Relaxed structures from a DFT study of O on S's site in Sb2S3 (Pnma)

They can include metastable forms and reference structures, such as a clean host or a free molecule. Learned potentials proposed many of the starting structures, and made any amorphous part.

A periodic cell (1 O, 71 S and 48 Sb atoms, charge -2), relaxed in r2SCAN+rVV10:
120
Lattice="0 11.4668 -11.2231 0 -11.4668 -11.2231 -11.522 0 -11.2231" pbc="T T T"
Sb -11.496 3.244 -29.873
Sb -9.601 -1.167 -28.087
S -7.658 1.491 -27.027
S -11.509 -2.264 -26.344
S -7.696 -2.267 -26.334
Sb -9.649 2.606 -25.801
S -9.604 -5.225 -25.573
S -9.612 6.156 -25.391
S -9.61 0.574 -24.312
S -5.727 0.618 -24.266
Sb -9.609 -3.166 -24.193
Sb -5.745 -3.099 -23.955
S -7.714 3.487 -23.517
S -11.451 -4.263 -22.752
S -7.74 -4.234 -22.768
S -7.652 7.197 -22.72
Sb -3.958 1.09 -22.453
Sb -11.519 1.207 -22.536
Sb -7.723 1.233 -22.524
S -5.509 -1.279 -21.655
Sb -9.672 4.593 -21.747
Sb -5.864 4.604 -21.693
S -9.615 -1.255 -21.622
Sb -9.82 -6.909 -21.43
S -1.899 -1.425 -21.375
S -9.609 10.008 -21.356
S -9.632 2.298 -20.806
S -5.816 2.29 -20.769
S -9.567 -9.273 -20.719
S -1.916 2.295 -20.627
Sb -11.096 -2.812 -20.388
Sb -8.103 -2.803 -20.384
Sb -3.894 -2.518 -20.317
Sb -7.67 8.925 -20.104
O -11.284 -6.757 -20.035
S -3.869 -6.276 -19.984
S -3.939 5.206 -19.988
S -7.719 -6.245 -19.938
S -7.74 5.184 -19.948
S -11.388 -0.711 -18.606
S -7.822 -0.705 -18.6
S -3.948 -0.559 -18.606
S -0.048 -0.508 -18.598
S -7.641 10.963 -18.611
Sb -3.841 3.197 -18.453
Sb -7.685 -8.263 -18.419
Sb -7.701 3.174 -18.368
S -9.599 8.07 -17.88
S -1.954 -3.45 -17.819
S -5.737 8.007 -17.831
S -5.839 -3.567 -17.748
S -9.603 -3.576 -17.501
S -1.885 4.375 -17.368
S -5.725 -7.169 -17.179
S -1.913 -7.184 -17.187
S -9.603 -7.149 -17.209
S -9.626 4.3 -17.165
S -5.803 4.306 -17.175
Sb -5.828 -1.258 -16.922
Sb -9.603 -1.175 -16.852
Sb -1.986 -1.178 -16.878
Sb -5.68 10.286 -16.905
Sb -0.071 -4.55 -16.066
Sb -7.607 6.919 -16.074
Sb -3.804 6.885 -16.051
Sb -11.507 -4.641 -15.953
Sb -7.707 -4.638 -15.958
Sb -3.87 -4.578 -16.025
S -3.853 1.512 -15.856
S -3.851 -10.022 -15.835
S -7.716 1.478 -15.79
S -0.031 1.475 -15.818
S -3.864 -2.301 -15.075
S -3.827 9.161 -15.1
S -7.632 -2.411 -14.875
Sb -5.746 -8.85 -14.64
Sb -1.946 2.59 -14.601
Sb -1.926 -8.957 -14.498
Sb -9.641 2.541 -14.502
Sb -5.793 2.561 -14.499
S -1.866 -5.184 -14.295
S -5.811 6.284 -14.294
S -5.659 -5.282 -14.215
S -2.03 6.187 -14.225
S -5.758 0.501 -13.061
S -1.956 0.579 -13.079
S -1.955 -11.002 -13.03
S -9.631 0.503 -13.012
Sb -5.782 -3.199 -12.851
Sb -9.618 -3.213 -12.783
Sb -1.929 8.264 -12.834
Sb -1.942 -3.099 -12.675
S -0.06 -8.079 -12.251
S -7.715 3.422 -12.258
S -3.874 3.457 -12.26
S -0.013 3.472 -12.301
S -3.794 -7.944 -12.174
S -3.756 -4.319 -11.491
S -3.928 7.166 -11.489
S -0.058 7.188 -11.492
Sb -0.04 -10.348 -11.294
Sb -3.807 1.122 -11.301
Sb -7.666 1.172 -11.248
Sb -2.083 -6.993 -10.555
Sb -5.839 4.525 -10.558
Sb -2.001 4.568 -10.503
S -2.106 -1.356 -10.399
S -5.778 -1.424 -10.163
S -1.93 2.281 -9.551
S -5.798 2.29 -9.513
Sb -3.785 -2.543 -9.099
Sb -0.001 8.919 -8.862
S -0.022 5.187 -8.742
S -3.738 -0.567 -7.402
Sb -3.828 3.18 -7.234
Sb -0.003 3.18 -7.2
S -1.855 -3.568 -6.535
Sb -1.844 -1.259 -5.701
S -0.021 1.449 -4.576
S -0.068 -2.409 -3.67

A periodic cell (1 O, 35 S and 24 Sb atoms, charge -2), relaxed in r2SCAN+rVV10 with forces of up to 0.16 eV/Å left:
60
Lattice="0 0 -11.2231 0 -11.4668 0 -11.522 0 0" pbc="T T T"
Sb -11.46 -10.283 -11.161
Sb -7.701 -10.261 -11.131
Sb -9.355 -6.743 -10.494
Sb -5.548 -6.924 -10.42
S -9.619 -1.462 -10.255
Sb -1.597 -6.935 -10.217
S -5.797 -1.485 -10.187
S -1.99 -1.499 -10.173
S -1.927 -9.275 -9.435
S -9.568 -9.189 -9.435
S -5.726 -9.2 -9.444
Sb -7.73 -2.585 -8.918
Sb -0.003 -2.606 -8.919
O -0.132 -6.788 -8.798
Sb -3.885 -2.558 -8.775
S -7.581 -6.233 -8.671
S -3.792 -6.287 -8.617
S -11.48 -0.5 -7.488
S -7.761 -0.516 -7.476
S -3.905 -0.445 -7.462
Sb -11.512 -8.246 -7.394
Sb -7.701 -8.261 -7.179
Sb -3.812 -8.291 -7.096
S -1.907 -3.348 -6.785
S -5.856 -3.388 -6.714
S -9.607 -3.449 -6.576
S -9.651 -7.11 -6.066
S -1.86 -7.178 -5.961
S -5.756 -7.188 -5.867
Sb -9.643 -1.156 -5.654
Sb -5.812 -1.128 -5.694
Sb -1.912 -1.113 -5.722
Sb -3.844 -4.542 -4.873
Sb -7.698 -4.46 -4.766
Sb -0.054 -4.493 -4.759
S -7.715 -9.987 -4.549
S -3.859 -9.998 -4.515
S -0.006 -10.038 -4.522
S -3.841 -2.163 -4.175
S -7.69 -2.182 -3.887
S -0.084 -2.175 -3.948
Sb -9.636 -8.925 -3.262
Sb -5.765 -8.881 -3.293
Sb -1.889 -8.926 -3.233
S -9.69 -5.198 -3.122
S -2.048 -5.071 -3.099
S -5.622 -5.043 -3.105
S -5.797 -10.898 -1.75
S -1.914 -10.952 -1.745
S -9.574 -10.92 -1.731
Sb -5.34 -3.005 -1.41
Sb -9.682 -3.318 -1.275
Sb -2.327 -3.021 -1.348
S -11.504 -8.036 -0.97
S -3.789 -8.038 -0.961
S -7.697 -7.969 -0.918
S -7.853 -4.533 -0.205
S -3.857 -4.5 -0.057
Sb -3.842 -10.322 -0.02
S -11.448 -4.472 -0.035

A periodic cell (1 O, 35 S and 24 Sb atoms, charge -2), relaxed in r2SCAN+rVV10:
60
Lattice="0 0 -11.2231 0 -11.4668 0 -11.522 0 0" pbc="T T T"
Sb -9.805 -7.031 -10.422
Sb -1.776 -7.022 -10.433
Sb -5.783 -6.805 -10.44
S -9.812 -1.301 -10.383
S -5.741 -1.198 -10.395
S -1.851 -1.325 -10.25
S -5.786 -9.133 -9.563
S -9.563 -9.294 -9.45
S -1.995 -9.255 -9.413
Sb -7.263 -2.689 -9.076
Sb -0.019 -2.478 -9.098
O -11.511 -6.906 -9.035
Sb -4.251 -2.651 -8.996
S -7.655 -6.214 -8.729
S -3.918 -6.206 -8.731
Sb -11.513 -8.27 -7.461
S -11.487 -0.553 -7.351
S -7.54 -0.641 -7.339
S -3.981 -0.627 -7.345
Sb -7.672 -8.194 -7.187
Sb -3.827 -8.2 -7.211
S -9.528 -3.523 -6.521
S -1.947 -3.511 -6.549
S -5.738 -3.527 -6.257
S -1.831 -7.067 -6.161
S -9.668 -7.074 -6.129
S -5.756 -7.103 -5.882
Sb -9.548 -1.227 -5.671
Sb -1.89 -1.24 -5.655
Sb -5.752 -1.153 -5.562
Sb -11.492 -4.56 -4.786
Sb -7.691 -4.58 -4.73
Sb -3.797 -4.58 -4.735
S -0.035 -9.989 -4.607
S -7.729 -9.884 -4.562
S -3.863 -9.898 -4.585
S -11.517 -2.253 -3.891
S -7.736 -2.331 -3.69
S -3.736 -2.332 -3.688
Sb -9.691 -8.873 -3.267
Sb -1.897 -8.919 -3.274
Sb -5.789 -8.78 -3.35
S -9.65 -5.227 -2.979
S -5.73 -5.234 -2.982
S -1.826 -5.232 -2.976
S -1.939 -10.964 -1.83
S -9.633 -10.932 -1.833
S -5.758 -10.816 -1.837
Sb -5.726 -3.126 -1.652
Sb -9.636 -3.157 -1.474
Sb -1.859 -3.183 -1.48
S -0.025 -8.06 -0.966
S -7.8 -7.961 -1.024
S -3.737 -7.944 -0.982
S -7.62 -4.209 -0.26
S -3.834 -4.233 -0.267
S -11.492 -4.365 -0.152
Sb -7.681 -10.228 -0.056
Sb -0.008 -10.598 0
Sb -3.879 -10.23 -0.045

A periodic cell (1 O, 35 S and 24 Sb atoms, charge +2), relaxed in HSE06 with forces of up to 0.14 eV/Å left:
60
Lattice="0 0 -11.2231 0 -11.4668 0 -11.522 0 0" pbc="T T T"
Sb -3.832 -10.264 -11.078
Sb -9.134 -6.6 -10.651
Sb -1.723 -7.155 -10.603
Sb -5.483 -6.763 -10.35
S -5.854 -1.399 -10.155
S -1.996 -1.423 -10.177
S -9.695 -1.404 -10.115
S -1.88 -9.334 -9.508
S -5.66 -9.071 -9.492
S -9.916 -8.68 -9.369
O -11.044 -7.551 -8.878
Sb -7.757 -2.466 -8.858
Sb -3.937 -2.475 -8.909
Sb -0.083 -2.518 -8.929
S -7.539 -6.187 -8.719
S -3.724 -6.23 -8.68
Sb -7.716 -8.28 -7.28
Sb -3.767 -8.262 -7.251
S -0.098 -0.583 -7.321
S -7.743 -0.518 -7.309
S -3.894 -0.528 -7.345
Sb -11.48 -8.537 -6.965
S -2.012 -3.45 -6.555
S -9.654 -3.438 -6.593
S -5.803 -3.432 -6.591
S -1.768 -7.112 -6.121
S -9.604 -7.199 -6.006
S -5.739 -7.236 -5.977
Sb -1.983 -1.198 -5.652
Sb -9.671 -1.229 -5.573
Sb -5.843 -1.197 -5.61
Sb -7.766 -4.538 -4.866
Sb -3.916 -4.546 -4.852
Sb -0.085 -4.545 -4.829
S -7.67 -9.957 -4.619
S -3.853 -9.996 -4.514
S 0 -10.009 -4.473
S -7.742 -2.305 -3.883
S -0.052 -2.306 -3.851
S -3.952 -2.354 -3.782
Sb -5.752 -8.763 -3.559
Sb -9.573 -8.869 -3.352
Sb -1.907 -8.916 -3.195
S -9.648 -5.191 -3.11
S -5.844 -5.232 -3.123
S -1.958 -5.212 -3.113
S -9.507 -10.869 -1.83
S -1.924 -10.935 -1.747
S -5.811 -10.715 -1.73
Sb -5.742 -3.256 -1.653
Sb -9.668 -3.225 -1.57
Sb -1.935 -3.222 -1.599
S -11.511 -8.085 -1.072
S -7.658 -7.839 -0.999
S -3.653 -7.955 -0.862
S -7.762 -4.297 -0.267
S -3.856 -4.282 -0.33
S -0.037 -4.291 -0.302
Sb -7.629 -10.174 -0.174
Sb -0.004 -10.358 -0.112

A periodic cell (1 O, 35 S and 24 Sb atoms), relaxed in HSE06 with forces of up to 0.20 eV/Å left:
60
Lattice="0 0 -11.2231 0 -11.4668 0 -11.522 0 0" pbc="T T T"
Sb -3.889 -10.24 -11.222
Sb -5.667 -6.89 -10.476
Sb -9.592 -7.014 -10.411
Sb -1.674 -6.988 -10.305
S -1.929 -1.446 -10.15
S -9.618 -1.445 -10.15
S -5.777 -1.429 -10.148
S -1.963 -9.267 -9.467
S -5.752 -9.153 -9.525
S -9.584 -9.246 -9.444
O -0.05 -6.884 -8.963
Sb -7.689 -2.499 -8.885
Sb -3.855 -2.492 -8.882
Sb -0.012 -2.5 -8.88
S -7.632 -6.272 -8.761
S -3.839 -6.259 -8.735
Sb -0.005 -8.226 -7.409
S -7.682 -0.533 -7.346
S -3.847 -0.527 -7.343
S -0.001 -0.54 -7.346
Sb -7.673 -8.203 -7.185
Sb -3.831 -8.197 -7.18
S -9.591 -3.407 -6.593
S -5.754 -3.406 -6.596
S -1.92 -3.403 -6.596
S -9.659 -7.086 -6.12
S -1.864 -7.089 -6.087
S -5.758 -7.136 -5.907
Sb -9.597 -1.172 -5.6
Sb -5.756 -1.167 -5.616
Sb -1.913 -1.173 -5.596
Sb -11.505 -4.531 -4.862
Sb -7.664 -4.524 -4.865
Sb -3.823 -4.525 -4.865
S -0.023 -10.016 -4.565
S -7.714 -9.945 -4.57
S -3.874 -9.946 -4.531
S -11.521 -2.288 -3.882
S -7.682 -2.29 -3.869
S -3.831 -2.289 -3.872
Sb -9.65 -8.95 -3.304
Sb -5.784 -8.874 -3.303
Sb -1.911 -8.945 -3.264
S -9.593 -5.185 -3.138
S -5.747 -5.158 -3.131
S -1.905 -5.189 -3.139
S -9.609 -10.921 -1.77
S -5.814 -10.851 -1.767
S -1.932 -10.932 -1.773
Sb -9.587 -3.243 -1.566
Sb -5.738 -3.21 -1.573
Sb -1.891 -3.25 -1.562
S -0.001 -8.085 -0.969
S -3.783 -8.01 -0.981
S -7.795 -7.981 -0.926
S -11.498 -4.334 -0.313
S -7.658 -4.289 -0.324
S -3.822 -4.292 -0.321
Sb -0.033 -10.351 -0.044
Sb -7.692 -10.263 -0.014

A periodic cell (1 O, 35 S and 24 Sb atoms, charge -2), relaxed in HSE06:
60
Lattice="0 0 -11.2231 0 -11.4668 0 -11.522 0 0" pbc="T T T"
Sb -0.162 -10.209 -11.117
Sb -3.813 -10.177 -11.023
Sb -9.355 -7.001 -10.54
Sb -5.511 -6.915 -10.529
S -9.348 -1.42 -10.457
S -5.765 -1.439 -10.28
S -1.936 -1.68 -10.128
Sb -1.66 -6.147 -9.949
S -1.915 -9.282 -9.505
S -9.672 -9.137 -9.431
S -5.691 -9.077 -9.429
Sb -0.482 -3.475 -9.273
Sb -7.683 -2.537 -9.143
Sb -3.937 -2.565 -8.974
S -7.652 -6.25 -8.794
O -0.23 -6.598 -8.611
S -3.804 -6.161 -8.592
S -7.693 -0.581 -7.464
S -3.9 -0.542 -7.497
Sb -0.067 -8.139 -7.372
S -11.471 -0.551 -7.393
Sb -7.716 -8.219 -7.233
Sb -3.815 -8.247 -7.083
S -1.97 -3.409 -6.707
S -5.734 -3.456 -6.578
S -9.557 -3.44 -6.575
S -9.659 -7.115 -6.083
S -5.763 -7.142 -5.976
S -1.926 -7.151 -5.889
Sb -1.818 -1.122 -5.858
Sb -5.863 -1.151 -5.771
Sb -9.718 -1.133 -5.729
Sb -3.916 -4.556 -4.904
Sb -11.491 -4.53 -4.863
Sb -7.815 -4.515 -4.92
S -7.697 -9.969 -4.681
S -3.881 -10.007 -4.57
S -0.043 -9.993 -4.466
S -0.043 -2.239 -3.985
S -7.599 -2.325 -3.873
S -3.816 -2.385 -3.768
Sb -5.813 -9.003 -3.37
Sb -1.909 -8.956 -3.158
Sb -9.676 -8.936 -3.204
S -5.733 -5.265 -3.162
S -1.856 -5.207 -3.155
S -9.645 -5.105 -3.16
S -9.512 -10.963 -1.817
S -5.844 -10.932 -1.786
Sb -5.739 -3.239 -1.776
Sb -2.022 -3.172 -1.801
S -2.005 -10.942 -1.675
Sb -9.474 -3.01 -1.487
S -11.483 -8.127 -1.149
S -3.854 -8.031 -0.951
S -7.687 -7.973 -0.936
S -11.396 -4.258 -0.435
S -7.669 -4.336 -0.416
S -3.796 -4.281 -0.412
Sb -7.721 -10.405 -0.15

A periodic cell (1 O, 35 S and 24 Sb atoms, charge +2), relaxed in DD-RSH-CAM with forces of up to 0.16 eV/Å left:
60
Lattice="0 0 -11.2231 0 -11.4668 0 -11.522 0 0" pbc="T T T"
Sb -3.832 -10.264 -11.08
Sb -1.731 -7.15 -10.605
Sb -9.135 -6.6 -10.649
Sb -5.486 -6.757 -10.35
S -5.857 -1.398 -10.159
S -1.996 -1.42 -10.18
S -9.696 -1.404 -10.12
S -1.879 -9.334 -9.509
S -5.66 -9.071 -9.492
S -9.921 -8.673 -9.357
O -11.047 -7.575 -8.86
Sb -7.759 -2.47 -8.859
Sb -3.938 -2.478 -8.911
Sb -0.083 -2.525 -8.931
S -7.537 -6.183 -8.715
S -3.725 -6.227 -8.679
Sb -7.72 -8.285 -7.283
Sb -3.764 -8.264 -7.25
S -0.098 -0.584 -7.323
S -7.743 -0.518 -7.309
S -3.895 -0.527 -7.346
Sb -11.482 -8.542 -6.969
S -2.011 -3.454 -6.557
S -9.654 -3.443 -6.594
S -5.803 -3.436 -6.591
S -1.764 -7.104 -6.124
S -9.607 -7.196 -6.008
S -5.737 -7.235 -5.976
Sb -1.982 -1.199 -5.652
Sb -9.672 -1.229 -5.574
Sb -5.843 -1.198 -5.607
Sb -7.765 -4.539 -4.869
Sb -3.914 -4.548 -4.854
Sb -0.083 -4.546 -4.831
S -7.671 -9.961 -4.624
S -3.852 -9.997 -4.516
S -0.003 -10.014 -4.47
S -7.742 -2.302 -3.883
S -0.053 -2.303 -3.852
S -3.951 -2.352 -3.782
Sb -5.753 -8.757 -3.567
Sb -9.575 -8.868 -3.355
Sb -1.907 -8.914 -3.191
S -9.647 -5.192 -3.109
S -5.843 -5.233 -3.123
S -1.957 -5.213 -3.111
S -9.504 -10.871 -1.831
S -1.922 -10.938 -1.744
S -5.807 -10.714 -1.735
Sb -5.743 -3.252 -1.652
Sb -9.667 -3.221 -1.57
Sb -1.933 -3.217 -1.6
S -11.509 -8.08 -1.071
S -7.662 -7.836 -0.995
S -3.654 -7.948 -0.863
S -7.761 -4.295 -0.264
S -3.855 -4.284 -0.328
S -0.037 -4.292 -0.299
Sb -7.625 -10.177 -0.173
Sb -0.001 -10.357 -0.108

A periodic cell (1 O, 35 S and 24 Sb atoms, charge -2), relaxed in DD-RSH-CAM with forces of up to 0.11 eV/Å left:
60
Lattice="0 0 -11.2231 0 -11.4668 0 -11.522 0 0" pbc="T T T"
Sb -0.18 -10.195 -11.109
Sb -3.823 -10.178 -11.031
Sb -9.343 -6.992 -10.553
Sb -5.513 -6.916 -10.525
S -9.343 -1.405 -10.472
S -5.761 -1.442 -10.282
S -1.932 -1.68 -10.129
Sb -1.664 -6.166 -9.935
S -1.926 -9.269 -9.51
S -9.672 -9.127 -9.428
S -5.691 -9.085 -9.427
Sb -0.483 -3.487 -9.284
Sb -7.686 -2.534 -9.152
Sb -3.932 -2.571 -8.971
S -7.64 -6.244 -8.798
O -0.259 -6.587 -8.585
S -3.804 -6.16 -8.581
S -7.697 -0.58 -7.467
S -3.894 -0.543 -7.5
Sb -0.075 -8.13 -7.368
S -11.475 -0.552 -7.397
Sb -7.718 -8.221 -7.239
Sb -3.818 -8.258 -7.067
S -1.968 -3.414 -6.705
S -5.735 -3.456 -6.588
S -9.558 -3.439 -6.577
S -9.66 -7.106 -6.087
S -5.763 -7.141 -5.97
S -1.933 -7.155 -5.867
Sb -1.818 -1.119 -5.854
Sb -5.863 -1.15 -5.769
Sb -9.719 -1.126 -5.727
Sb -3.904 -4.556 -4.9
Sb -11.483 -4.527 -4.874
Sb -7.798 -4.516 -4.925
S -7.696 -9.973 -4.682
S -3.879 -10.013 -4.569
S -0.041 -9.995 -4.468
S -0.042 -2.237 -3.982
S -7.599 -2.32 -3.879
S -3.82 -2.378 -3.767
Sb -5.811 -9.01 -3.362
Sb -1.905 -8.956 -3.153
Sb -9.674 -8.936 -3.202
S -5.736 -5.27 -3.164
S -1.857 -5.203 -3.164
S -9.638 -5.105 -3.163
S -9.509 -10.97 -1.822
S -5.838 -10.932 -1.762
Sb -5.73 -3.241 -1.78
Sb -2.016 -3.171 -1.796
S -2.003 -10.95 -1.672
Sb -9.473 -3.016 -1.504
S -11.478 -8.12 -1.158
S -3.858 -8.03 -0.962
S -7.681 -7.975 -0.94
S -11.399 -4.264 -0.446
S -7.672 -4.336 -0.412
S -3.796 -4.286 -0.412
Sb -7.739 -10.416 -0.14

A periodic cell (36 S and 24 Sb atoms), relaxed in HSE06:
60
Lattice="0 0 -11.2231 0 -11.4668 0 -11.522 0 0" pbc="T T T"
Sb -9.546 -6.93 -10.479
Sb -5.704 -6.938 -10.497
Sb -1.86 -6.915 -10.454
S -9.619 -1.452 -10.153
S -5.786 -1.454 -10.161
S -1.942 -1.459 -10.153
S -9.59 -9.16 -9.484
S -5.743 -9.163 -9.493
S -1.903 -9.167 -9.501
Sb -7.704 -2.521 -8.899
Sb -3.859 -2.516 -8.898
Sb -0.019 -2.514 -8.894
S -11.511 -6.273 -8.732
S -7.661 -6.275 -8.749
S -3.808 -6.274 -8.739
S -7.682 -0.557 -7.356
S -0.017 -0.552 -7.357
S -3.865 -0.548 -7.361
Sb -11.495 -8.253 -7.198
Sb -7.656 -8.249 -7.218
Sb -3.814 -8.242 -7.198
S -9.598 -3.435 -6.607
S -5.765 -3.433 -6.595
S -1.933 -3.428 -6.608
S -9.571 -7.191 -5.947
S -5.733 -7.184 -5.948
S -1.89 -7.195 -5.931
Sb -9.625 -1.201 -5.617
Sb -5.781 -1.177 -5.628
Sb -1.942 -1.198 -5.618
Sb -7.718 -4.539 -4.881
Sb -3.879 -4.537 -4.875
Sb -0.036 -4.562 -4.842
S -7.693 -10.031 -4.555
S -3.85 -10.023 -4.54
S -0.014 -10.031 -4.542
S -7.696 -2.306 -3.895
S -3.852 -2.304 -3.886
S -0.013 -2.304 -3.898
Sb -9.612 -8.978 -3.291
Sb -5.771 -8.964 -3.304
Sb -1.924 -8.957 -3.281
S -9.613 -5.193 -3.134
S -5.768 -5.186 -3.139
S -1.915 -5.188 -3.13
S -9.592 -10.943 -1.751
S -5.775 -10.932 -1.751
S -1.925 -10.938 -1.75
Sb -9.587 -3.223 -1.589
Sb -5.746 -3.226 -1.592
Sb -1.903 -3.219 -1.583
S -11.509 -8.05 -1
S -7.677 -8.036 -0.983
S -3.846 -8.049 -1.007
S -11.506 -4.286 -0.327
S -7.669 -4.299 -0.34
S -3.821 -4.297 -0.342
Sb -7.704 -10.29 -0.017
Sb -3.867 -10.289 -0.029
Sb -0.028 -10.279 -0.009

A periodic cell (36 S and 24 Sb atoms), relaxed in DD-RSH-CAM:
60
Lattice="0 0 -11.2231 0 -11.4668 0 -11.522 0 0" pbc="T T T"
Sb -9.552 -6.925 -10.476
Sb -5.708 -6.934 -10.495
Sb -1.863 -6.916 -10.457
S -9.616 -1.451 -10.156
S -5.784 -1.451 -10.162
S -1.939 -1.455 -10.156
S -9.589 -9.162 -9.482
S -5.742 -9.165 -9.491
S -1.902 -9.167 -9.496
Sb -7.7 -2.524 -8.897
Sb -3.855 -2.516 -8.899
Sb -0.015 -2.515 -8.898
S -11.509 -6.27 -8.728
S -7.661 -6.272 -8.744
S -3.809 -6.272 -8.735
S -7.679 -0.554 -7.357
S -0.014 -0.552 -7.358
S -3.86 -0.546 -7.361
Sb -11.492 -8.255 -7.195
Sb -7.654 -8.251 -7.212
Sb -3.811 -8.243 -7.194
S -9.595 -3.436 -6.606
S -5.761 -3.433 -6.598
S -1.928 -3.43 -6.604
S -9.569 -7.188 -5.941
S -5.732 -7.181 -5.942
S -1.886 -7.191 -5.927
Sb -9.618 -1.196 -5.618
Sb -5.774 -1.176 -5.624
Sb -1.936 -1.194 -5.615
Sb -7.702 -4.54 -4.88
Sb -3.863 -4.539 -4.873
Sb -0.021 -4.561 -4.846
S -7.692 -10.03 -4.557
S -3.849 -10.022 -4.542
S -0.013 -10.03 -4.544
S -7.69 -2.302 -3.894
S -3.849 -2.3 -3.885
S -0.008 -2.301 -3.895
Sb -9.611 -8.973 -3.289
Sb -5.771 -8.959 -3.304
Sb -1.923 -8.953 -3.282
S -9.604 -5.193 -3.131
S -5.762 -5.184 -3.134
S -1.911 -5.185 -3.128
S -9.592 -10.943 -1.751
S -5.773 -10.932 -1.751
S -1.924 -10.94 -1.752
Sb -9.582 -3.219 -1.588
Sb -5.742 -3.22 -1.586
Sb -1.898 -3.213 -1.581
S -11.508 -8.047 -0.999
S -7.677 -8.032 -0.983
S -3.843 -8.045 -1.005
S -11.503 -4.286 -0.326
S -7.664 -4.298 -0.334
S -3.817 -4.296 -0.336
Sb -7.704 -10.287 -0.011
Sb -3.866 -10.291 -0.027
Sb -0.031 -10.279 -0.007

A periodic cell (1 O, 35 S and 24 Sb atoms), relaxed in HSE06:
60
Lattice="0 0 -11.2231 0 -11.4668 0 -11.522 0 0" pbc="T T T"
Sb -3.877 -10.222 -11.194
Sb -9.396 -6.99 -10.469
Sb -5.543 -6.864 -10.466
Sb -1.603 -6.962 -10.283
S -1.938 -1.459 -10.151
S -5.798 -1.435 -10.152
S -9.634 -1.462 -10.149
S -5.722 -9.152 -9.56
S -1.979 -9.264 -9.496
S -9.559 -9.166 -9.406
O -0.17 -6.83 -8.869
Sb -7.704 -2.514 -8.888
Sb -3.87 -2.498 -8.887
Sb -0.025 -2.525 -8.89
S -7.544 -6.259 -8.769
S -3.823 -6.242 -8.698
Sb -0.02 -8.214 -7.418
S -0.018 -0.556 -7.357
S -7.698 -0.544 -7.352
S -3.863 -0.534 -7.35
Sb -7.68 -8.208 -7.203
Sb -3.84 -8.192 -7.145
S -9.602 -3.423 -6.59
S -5.768 -3.415 -6.591
S -1.942 -3.419 -6.595
S -9.655 -7.083 -6.146
S -1.895 -7.123 -6.019
S -5.763 -7.138 -5.881
Sb -9.625 -1.181 -5.614
Sb -5.781 -1.172 -5.622
Sb -1.924 -1.186 -5.61
Sb -7.675 -4.531 -4.859
Sb -3.833 -4.535 -4.851
Sb -11.518 -4.545 -4.849
S -0.024 -10.024 -4.584
S -7.72 -9.948 -4.591
S -3.863 -9.969 -4.505
S -7.698 -2.295 -3.874
S -3.847 -2.294 -3.867
S -0.015 -2.295 -3.888
Sb -9.655 -8.963 -3.341
Sb -5.772 -8.881 -3.313
Sb -1.898 -8.941 -3.265
S -9.61 -5.188 -3.13
S -5.763 -5.169 -3.119
S -1.915 -5.192 -3.126
S -9.604 -10.915 -1.782
S -5.857 -10.856 -1.767
S -1.885 -10.937 -1.773
Sb -9.602 -3.236 -1.562
Sb -5.749 -3.205 -1.586
Sb -1.905 -3.239 -1.566
S -3.792 -8.029 -1.023
S -11.497 -8.057 -0.943
S -7.761 -7.973 -0.937
S -11.515 -4.323 -0.31
S -7.676 -4.288 -0.325
S -3.838 -4.282 -0.323
Sb -0.03 -10.343 -0.082
Sb -7.674 -10.274 -0.024

A periodic cell (1 O, 35 S and 24 Sb atoms), relaxed in DD-RSH-CAM with forces of up to 0.14 eV/Å left:
60
Lattice="0 0 -11.2231 0 -11.4668 0 -11.522 0 0" pbc="T T T"
Sb -3.879 -10.22 -11.194
Sb -9.384 -6.982 -10.476
Sb -5.533 -6.863 -10.47
Sb -1.591 -6.964 -10.279
S -9.635 -1.459 -10.152
S -1.94 -1.456 -10.155
S -5.801 -1.432 -10.154
S -5.721 -9.155 -9.559
S -1.981 -9.271 -9.499
S -9.554 -9.156 -9.4
O -0.186 -6.83 -8.859
Sb -7.705 -2.519 -8.886
Sb -3.872 -2.502 -8.886
Sb -0.028 -2.529 -8.89
S -7.541 -6.261 -8.77
S -3.818 -6.24 -8.695
Sb -0.022 -8.215 -7.423
S -0.019 -0.556 -7.358
S -7.7 -0.542 -7.354
S -3.864 -0.532 -7.351
Sb -7.68 -8.212 -7.199
Sb -3.836 -8.197 -7.14
S -9.603 -3.428 -6.59
S -5.769 -3.419 -6.591
S -1.943 -3.424 -6.596
S -9.659 -7.083 -6.146
S -1.893 -7.127 -6.008
S -5.76 -7.137 -5.874
Sb -9.625 -1.181 -5.615
Sb -5.783 -1.172 -5.623
Sb -1.926 -1.187 -5.61
Sb -7.674 -4.532 -4.858
Sb -3.833 -4.536 -4.851
Sb -11.519 -4.546 -4.849
S -7.722 -9.954 -4.598
S -0.021 -10.025 -4.589
S -3.868 -9.973 -4.504
S -7.697 -2.291 -3.874
S -3.849 -2.29 -3.866
S -0.016 -2.292 -3.89
Sb -9.651 -8.959 -3.341
Sb -5.776 -8.876 -3.31
Sb -1.899 -8.937 -3.265
S -9.611 -5.19 -3.13
S -5.763 -5.171 -3.118
S -1.916 -5.195 -3.125
S -9.603 -10.917 -1.781
S -5.861 -10.862 -1.766
S -1.881 -10.939 -1.774
Sb -9.603 -3.232 -1.563
Sb -5.75 -3.201 -1.588
Sb -1.905 -3.236 -1.565
S -3.791 -8.027 -1.032
S -11.498 -8.053 -0.943
S -7.755 -7.964 -0.945
S -11.515 -4.328 -0.308
S -7.678 -4.292 -0.323
S -3.84 -4.284 -0.321
Sb -0.03 -10.34 -0.079
Sb -7.674 -10.266 -0.028
